Computed values

Crystal & Symmetry & System & Method & Remark & net magnetic moment μ [Bohr magnetons per atom] & experiment \\
\hline
MnCu4In & F-43m & uniaxial [110] strain of +2% & r2SCAN & - & 0.7 & - \\
CrTaF6 & Fm-3m & - & r2SCAN & doubtful: two programs disagree under PBEsol & 0.6 & - \\
Fe2Ni3Au & P4/mmm & on the lattice of Fe2Ni3Cu & rev-vdW-DF2 & - & 1.1 & - \\
BaIrF6 & R-3m & - & optPBE-vdW & - & 0.1 & - \\
MnO & Cmc2_1 & (001)-plane biaxial strain: -1% & HSE06 & - & 0.0 & - \\
Cr3MnIn2 & P4mm & - & r2SCAN & doubtful & 0.1 & - \\
MnNiCu2 & I4/mmm & on the lattice of MnPtCu2 & r2SCAN & - & 1.1 & - \\
K2MnCl4Br2 & I4/mmm & (001)-plane biaxial strain: -1.2% & LDA & - & 0.3 & - \\
Sr3Co2O6 & I4/mmm & - & PBEsol & - & 0.5 & Sr3Co2O6 (R-3c): saturation moment per atom 0.4091 μB (powder, in a saturating field, SQUID magnetometry) \\
MnCo2Al4 & R-3m & - & BLYP & not the ground state & 0.4 & - \\
SrCo2CuO4 & P4/mmm & - & optB88-vdW+U & - & 0.9 & - \\
GdPdSb & F-43m & - & PBEsol & - & 2.3 & - \\
LaMn2AlGaSi & P4mm & - & PBEsol & - & 0.2 & - \\
ZrMn2Co2Cu & Imm2 & - & r2SCAN & not the ground state; doubtful: it relaxed to a cell whose proportions differ from the given one's by over 8% & 1.5 & - \\
L11 CuNi & - & - & LDA (VWN) & doubtful & 0.0 & - \\
Co2B & I4/mcm & - & AM05+SOC & - & 0.6 & saturation moment per atom 0.507 μB (Al2Cu type, bulk magnetic measurements) \\
Ag2MnPbSe4 & I-42m & - & WC & doubtful: it relaxed to a cell whose proportions differ from the given one's by over 8% & 0.4 & - \\
Zr2CrAu & Fm-3m & in the Zr2MoAu lattice & SCAN & - & 0.6 & - \\
GdSnO & C2/m & - & HSE06 & - & 0.0 & - \\
Ba3Mn2O8 & R-3m & - & r²SCAN+rVV10 & - & 0.3 & - \\
V3Au5 & Amm2 & - & BLYP & doubtful & 0.3 & - \\
CuSnO3 & Pnma & - & TASK & - & 0.2 & - \\
Ca2Co3Au & R-3m & - & PBEsol & - & 0.6 & - \\
Co2Ni4AlGe5 & I4/mmm & - & r²SCAN+rVV10 & - & 0.1 & - \\
ZnCrF6 & R-3 & uniaxial [0001] strain of -2.4% & HSE06 & - & 0.2 & - \\
TaCo3 & Fmmm & - & MGGAC & - & 0.8 & - \\
CuFe & Cmmm & - & PBEsol & - & 1.2 & CuFe (alloy, Fm-3m): saturation moment per atom 1.162 μB (0 K, saturation magnetization) \\
FePd2Cu & P4/mmm & - & r2SCAN & - & 0.9 & - \\
LaCoP & I4_1md & in the LaRhP lattice & PBEsol & - & 0.1 & - \\
Re2MoS4Se2 & P-6m2 & - & MS0 & - & 0.1 & - \\
Mn2Fe3 & Fmmm & under 6 GPa pressure & HSE12s & - & 3.6 & - \\
LiSrCuCl3F3 & P1 & - & PBEsol & not the ground state & 0.1 & - \\